Calculated properties

We ran PBEsol on Z-phase TaCrN (space group P4/nmm) (remark: without LO-TO splitting) and found that its highest zone-center phonon is 591 cm⁻¹.
When YTi2Al4 (space group I4/mmm) is calculated with MACE-MPA-0 (machine-learned potential) (remark: without LO-TO splitting), the highest zone-center phonon is 280 cm⁻¹.
When Cu<sub>2</sub>O (space group Fm-3m) is calculated with PBEsol (remark: without LO-TO splitting), the highest zone-center phonon is 101 cm⁻¹. Experiment gives Cu2O (cuprite, Pn-3m) a highest zone-centre phonon of 605 cm⁻¹ (single crystal, infrared reflectance with Kramers-Kronig transformation).
When Cu<sub>3</sub>TaS<sub>2</sub>Te<sub>2</sub> (space group Cmm2) is calculated with r2SCAN (remark: without LO-TO splitting), the highest zone-center phonon is 408 cm⁻¹.